Computed values

Within PBE+D3(BJ), Mo2W2STe7 (space group Pm, no. 6) is found to have a volume per atom of 23.6 Å³/atom.

A free-standing 2D crystal of β-gallium(II) sulfide (2 layers) was studied in DFT-r2SCAN, where its IP equals 6.23 eV. As measured, GaS (P63/mmc) has an ionisation energy of 6.5 eV (ultraviolet photoemission in ultrahigh vacuum).

Within PBE+D3(BJ), BiSbSe2Te (space group C2/m, no. 12) is found to have a formation enthalpy of -0.25 eV/atom.

V_Cd⁰ in cubic spinel cadmium indate (28-atom cell) was studied in DFT-PBEsol, where its total spin magnetic moment of the cell equals 2 μB and its maximum local spin moment equals 0.267 μB.

Within rVV10, GaAl7 (space group Fm-3m, no. 225) is found to have a density of states within about 0.4 eV of the Fermi energy of 0.391 states/eV per atom.

NbTa2C3(110) surface (space group I4/mmm, no. 139) (8.9 Å film) was studied in DFT-PBEsol, where its work function φ equals 3.64 eV.

Within WC, Al5Cd(001) surface (space group P2/m, no. 10) (21.6 Å film) is found to have a density of states within about 0.2 eV of the Fermi energy of 0.441 states/eV per atom.

A free-standing 2D crystal of ZrSSe (space group P3m1, no. 156) (1 layer) was studied in GLLB-SC, where its conduction-band effective mass equals 0.45 m0.

Within PET-OMat-S (machine-learned potential), PdPtFe2B2 (space group Fmm2, no. 42) is found to have a volume per atom of 10.8 Å³/atom.

Within AM05, Pd4SiGe3 (space group Pm) (remark: doubtful: it includes the strain energy of another functional's geometry) is found to have an enthalpy of mixing ΔH_mix from the Pnma end members PdSi and PdGe of 4.363 meV/atom.

Si2GeSn (space group P3m1, no. 156) was studied in MACE-MPA-0 (machine-learned potential), where its volume per atom equals 24.7 Å³/atom.

Within BLYP, Al2BaP2(11-20) surface (space group P63/mmc, no. 194) (4.0 Å film) is found to have an IP of 2.54 eV.